DFT results

Compound; Space group; System; Theory; Remark; Calculated band-gap energy [eV]; experimental value
niobium tungsten titanium oxide NbWTi₂O₈; P2/m, #10; +2% biaxial strain in the (010) plane; TPSS; -; 0.00; -
K-Bi compound K₃Bi; P6₃/mmc, #194; -; DFT-LDA; doubtful: the gap is so narrow that the bands may be crossed or inverted; 0.11; -
tin zirconium titanium oxide Sn₂ZrTiO₆; P4/mmm, #123; -; HSE06 hybrid DFT; -; 2.19; -
Rb-Mg-Nd-Hg compound RbMgNdHg; F-43m, #216; -; GGA-PBEsol; not the ground state; 0.00; -
Zr-Pd-Au-Zn compound ZrPd₄AuZn₂; R-3m, #166; -; GGA-PBE; -; 0.00; -
wurtzite AlP; P63mc; -; rev-vdW-DF2; -; 2.01; AlP (F-43m): band gap = 2.5 eV (4 K, excitonic edge of the indirect gap)
ordered GaTe₀.₂₅Se₀.₇₅; P3m1, #156; -; PBE+D3(BJ); -; 0.45; -
CrSBr; -; 2D sheet, +2.4% uniaxial strain in its plane, at right angles to a shortest lattice vector, other dimensions held; HSE06 hybrid DFT; -; 1.64; -
SnPtS₂Se₂; -; 2D sheet; DFT-LDA; -; 1.13; -
ordered InSe₀.₅S₀.₅; -; 2D sheet, +4% uniaxial strain in its plane, at right angles to a shortest lattice vector, other dimensions held; PBE0@PBE; -; 2.85; -
Ga₃PSb₂; I-4m2, #119; -; HSE06 hybrid DFT; -; 0.84; -
4H-SiC; P6₃mc, #186; +1% biaxial strain in the (0001) plane, other dimensions held; WC; -; 2.16; unstrained SiC (4H, P63mc): band gap = 3.1 eV (298 K)
bismuth fluoride BiF₃; Pnma, #62; -; GGA-PBEsol; -; 5.02; -
rubidium bromide RbBr; Fm-3m, #225; on the lattice of RbI; RPBE; -; 3.80; unstrained RbBr (rocksalt, Fm-3m): band gap = 7.4 eV
cesium silver aluminum fluoride Cs₂AgAlF₆; Fm-3m, #225; -; HSE06 hybrid DFT; -; 5.65; -
rock-salt SrTe; -; -1% uniaxial strain along [111]; PBE0@PBE; -; 3.16; unstrained SrTe (Fm-3m): smallest direct gap = 3.6 eV (optical spectroscopy)